Computed values

SevenNet-l3i5 (machine-learned potential) predicts that BaAg2VS4 in I222 has a V/N of 24 A^3/atom. SevenNet-l3i5 (machine-learned potential) predicts that Ba5SrZrO8 in Immm has a V/N of 21 A^3/atom. r²SCAN predicts that NaMg2AlSeS3 in Cm, #8 has a V/N of 24 A^3/atom. GGA-PBEsol predicts that Hf4Co2CuRh in P4/mmm, #123 has a V/N of 16 A^3/atom. r²SCAN predicts that AuSnSb2 in I-42d, #122 has a V/N of 32 A^3/atom. r²SCAN predicts that RbAgInCl6 in C2, #5 has a V/N of 31 A^3/atom. MACE-MPA-0 (machine-learned potential) gives RhNiSi3Ge in Pm a V/N of 15 A^3/atom. GGA-PBEsol predicts that Sc3AuO6 in P-1, #2 has a V/N of 11 A^3/atom. r²SCAN predicts that MoIr2Co in I4/mmm, #139 has a V/N of 14 A^3/atom. SevenNet-l3i5 (machine-learned potential) gives Ta6WMo in I4/mmm, #139 a V/N of 18 A^3/atom. r²SCAN predicts that IrZnGa in P-62m has a V/N of 15 A^3/atom. r²SCAN predicts that CaScCuSe3 in P21/m, #11 has a V/N of 22 A^3/atom. GGA-PBEsol predicts that Cd5Se3Te2 in R3m, #160 has a V/N of 30 A^3/atom. GGA-PBEsol predicts that Ca6SnSiO2 in I4/mmm, #139 has a V/N of 21 A^3/atom. r2SCAN+rVV10 predicts that Ag2Al in P-62m, #189 has a V/N of 16 A^3/atom. PET-OMAD-S (machine-learned potential) gives CaTiO3 in R-3 a V/N of 12 A^3/atom. In experiments on CaTiO3 (Pnma), the volume is 11.17 Å³/atom (diffraction).